Calculated properties

Within r2SCAN+U, lanthanum cobaltite (space group P-1) is found to have a calculated density of 7.11 g/cm³ and an energy relative to the most stable decomposition products of -28 meV/atom. In the lab, LaCoO3 (R-3c) shows a density of 7280 kg/m³ (298 K, theoretical density from lattice constants). KCaO6(O2) (space group I-4c2) was studied in DFT-r2SCAN, where its calculated density equals 2.01 g/cm³, its energy relative to the most stable decomposition products equals 130 meV/atom and its cohesive energy (E_coh) equals 3.38 eV atom⁻¹. PrIr4B4 (space group P42/n) was studied in DFT-PBE (remark: 4f moments left out), where its net magnetic moment μ equals 0.0 μB/atom. NaOCN (space group Fdd2) was studied in DFT-PBE, where its calculated density equals 1.61 g/cm³, its energy relative to the most stable decomposition products equals 46 meV/atom and its cohesive energy (E_coh) equals 5.25 eV atom⁻¹. LiSr2ReO6 (space group I4/m) was studied in DFT-PBE, where its formation energy equals -2.4 eV atom⁻¹. Cs2HgSbI6 (space group Fm-3m) was studied in DFT-r2SCAN, where its net magnetic moment μ equals 0.0 μB/atom. MgZnSi2P4 (space group Pc) (gap: HSE06, wavelength: 589, thickness: 500) was studied in r2SCAN with independent particles and HSE06's gap, where absorption reaches 1 per μm, where its absorption onset (α = 1 μm⁻¹) equals 2.86 eV. Within DFT-HSE06, SbAsS3 (space group Pnn2) is found to have a calculated bandgap energy of 2.2 eV. As measured, SbAsS3 (amorphous) has an optical gap of 1.93 eV (film, 298 K, indirect allowed Tauc fit, as-prepared, optical transmission). α-MnSe (space group Fm-3m) was studied in DFT-HSE06, where its formation energy equals -1.0 eV atom⁻¹. In the lab, it shows a formation enthalpy of -172 kJ/mol. Hf6CoBe2 (space group Immm) was studied in DFT-r2SCAN, where its average volume per atom equals 18 Å3/atom. magnesium hexafluorogermanate (space group R-3) was studied in r2SCAN+rVV10, where its formation energy equals -3.2 eV atom⁻¹. Li2AlCrO4 (space group C2/m) was studied in PBEsol+U+V, where its d-orbital contribution to the valence band maximum from PBEsol+U+V equals 18 %, its mean linear-response U equals 6.13 eV and its linear-response inter-site V averaged over the ligands equals 0.84 eV. MnPd2F6 (space group P2) was studied in r2SCAN+U, where its average volume per atom equals 13 Å3/atom. CsNb2Cl7 (space group Fdd2) was studied in DFT-HSE06, where its calculated bandgap energy equals 1.8 eV. Within PBEsol+U+V (U and V by linear response), K2CoPdF6 (space group P4/m) (element: Pd) is found to have a DFT+U+V bandgap Eg (PBEsol functional) of 4.00 eV. Within DFT-r2SCAN, Ba2CuWO6 (space group I4/mmm) is found to have a net magnetic moment μ of 0.0 μB/atom. cesium hexafluoroniobate (space group Fm-3m) was studied in DFT-PBE, where its net magnetic moment μ equals 0.0 μB/atom. Within DFT-r2SCAN, Sc2Fe3Rh (space group R-3m) is found to have a maximum local magnetic moment of 2.77 μB, a μ0M of 0.84 T, an absolute spin polarisation at the Fermi level of 33 % and an energy gain of the FM state over the most stable alternative spin configuration of 91.4 meV per magnetic atom. Within r2SCAN+U, Zn2MnO3 (space group Cm) is found to have a calculated bandgap energy of 0.8 eV. Within DFT-r2SCAN, barium digermanide (space group Imma) is found to have a calculated density of 5.51 g/cm³, a cohesive energy (E_coh) of 3.82 eV atom⁻¹ and a N(EF) of 0.403 per eV per atom. In experiments on BaGe2 (orthorhombic BaSi2 type, Pnma), the density is 5.14 g/cm³. Within DFT-r2SCAN, ZnSiO3 (space group Cc) (no spin) is found to have a formation energy of -2.4 eV atom⁻¹. In experiments on ZnSiO3 (phase not stated), the formation enthalpy is -1260 kJ/mol (298 K). Mg2TiPt3 (space group P4/mmm) was studied in DFT-r2SCAN, where its average volume per atom equals 15 Å3/atom. Within r2SCAN+U+V (U and V by linear response), LiCoF4 (space group I41md) (element: Co) is found to have a r2SCAN+U+V max. site moment of 3.12 μB. Within r2SCAN+rVV10, LiBe2(BO3)F2 (space group C2) is found to have an average volume per atom of 9 Å3/atom. Within DFT-HSE06, BaAuP (space group P63/mmc) is found to have a net magnetic moment μ of 0.0 μB/atom. PdTa2S6 (space group C2/m) was studied in rev-vdW-DF2, where its calculated density equals 6.60 g/cm³, its energy relative to the most stable decomposition products equals 29 meV/atom and its N(EF) equals 0.04 per eV per atom. Within DFT-r2SCAN, Nb3Pd (space group Cmmm) is found to have a calculated bandgap energy of 0.0 eV. Within the learned potential PET-OMATPES, at its own relaxed structure and not DFT's, Na2NiO2 (space group Immm) is found to have a V (MLIP-relaxed) of 12.09 Å3/atom, a formation energy (MLIP relaxation, no DFT) of -1.414 eV atom⁻¹ and a MLIP hull distance at the MLIP-optimized geometry of 6 meV/atom. Within DFT-PBE, KAuTe (space group P63/mmc) is found to have an average volume per atom of 33 Å3/atom. Experiment gives it a volume of 30.36 Å³/atom (diffraction). KNaPdS2 (space group Pmmn) was studied in r2SCAN+rVV10, where its average volume per atom equals 21 Å3/atom. Within DFT-r2SCAN, Hf2MnCo4Sn (space group Fd-3m) is found to have a formation energy of -0.4 eV atom⁻¹. WRuSn (space group F-43m) was studied in r2SCAN+rVV10, where its formation energy equals 0.1 eV atom⁻¹.